## SrNiMnN2 (space group Pmmn)
DFT (r2SCAN) results
enthalpy of formation: -0.52 eV/atom

## La₃AlO (space group Pm-3m)
r²SCAN, harmonic results
r2SCAN-calculated lowest optical vibrational frequency at Γ (minus sign for imaginary modes): 90 cm⁻¹
highest Γ-point phonon frequency without LO-TO splitting (r2SCAN): 351 cm⁻¹
lowest wavenumber of the cell-doubling phonons calculated with r2SCAN (negative if imaginary): 46 cm⁻¹
r²SCAN minimum phonon frequency (negative if imaginary, otherwise set to 0): 0 cm⁻¹
upper limit of the r2SCAN phonon spectrum: 372 cm⁻¹
first moment of the normalized r2SCAN phonon density of states: 158 cm⁻¹

## Ir₂BeAl (space group P4/mmm)
DFT (r2SCAN) results
atomic volume: 12.1 A^3/atom

## K₃VSe₄ (space group I-43m)
DFT (PBE) results
density ρ: 3.10 g cm⁻³
E_hull (compound itself excluded from the hull): -95 meV/atom
energy of cohesion: 3.34 eV/atom

## NdGdO3 (space group Cmc21)
hybrid DFT (HSE06) results
remark: 4f levels left out
calculated bandgap energy: 4.31 eV

## PbWO₄ (lead tungsten oxide) (space group P3₁21)
DFT (PBE) results
atomic volume: 22.4 A^3/atom
expt.: PbWO4 (I41/a): volume = 15.04 Å³/atom (290 K, diffraction)

## rhombohedral barium metatitanate (space group R3m)
r²SCAN+rVV10 results
atomic volume: 12.8 A^3/atom
expt.: volume = 12.84 Å³/atom (diffraction)

## Na3LuF6 (space group P-31c)
DFT (r2SCAN) results
density ρ: 4.29 g cm⁻³
energy of cohesion: 4.78 eV/atom

## RbAs₃O₄Cl₂ (space group P1)
r²SCANh results
enthalpy of formation: -1.38 eV/atom

## La₂SnGe₂ (space group P4/mbm)
DFT (r2SCAN) results
total magnetic moment per atom: 0.00 μB per atom

## Ba₂Ce₂Mg₂N₅ (space group P-3m1)
DFT (r2SCAN) results
G-modulus: 56 GPa
modulus of elasticity: 143 GPa

## Gd₃Mg₂Au₅ (space group R-3m)
DFT (PBE) results
atomic volume: 22.1 A^3/atom

## BiOBr (bismuth(III) oxybromide) (space group Pnma)
DFT (r2SCAN) results
enthalpy of formation: -1.16 eV/atom
expt.: BiOBr (P4/nmm): formation enthalpy = -297 kJ/mol

## Ca₂Sb (space group I4/mmm)
r²SCAN+rVV10 results
calculated bandgap energy: 0.08 eV

## PuCrH₉ (space group P-6m2)
DFT (r2SCAN) results
largest site-resolved magnetic moment: 4.39 μB
saturation magnetisation μ_0M_s: 0.00 T
energy of the lowest non-ferromagnetic order relative to the ferromagnetic state: -31 meV per magnetic atom

## SrP₃ (space group C2/m)
hybrid DFT (HSE06) results
total magnetic moment per atom: 0.00 μB per atom

## SrRhP (space group P63/mmc)
r²SCAN+rVV10 results
atomic volume: 21.2 A^3/atom

## FrAg3S2 (space group P-3m1)
HSEsol results
atomic volume: 32.0 A^3/atom

## CdFe₂S₄ (space group Pban)
DFT (r2SCAN) results
atomic volume: 24.8 A^3/atom

## LiScTiO₄ (space group C2)
DFT (r2SCAN) results
enthalpy of formation: -3.26 eV/atom

## KLiS (space group P4/nmm)
G0W0 with the Bethe-Salpeter equation (from r²SCAN) results
calculated optical band gap (G0W0-BSE): 4.85 eV
lowest zero-momentum exciton energy EX (G0W0/BSE): 4.88 eV
calculated binding energy of the exciton associated with the optical gap: 0.42 eV

## NaNbO₃ (sodium metaniobate) (space group Pnma)
DFT (PBE) results
atomic volume: 12.5 A^3/atom
expt.: NaNbO3 (Pbcm): volume = 11.89 Å³/atom (diffraction)

## NbReO₆ (space group C2/m)
DFT (r2SCAN) results
atomic volume: 16.3 A^3/atom

## Ba3Zr2Os2O12 (space group P-4m2)
DFT (r2SCAN) results
calculated bandgap energy: 0.29 eV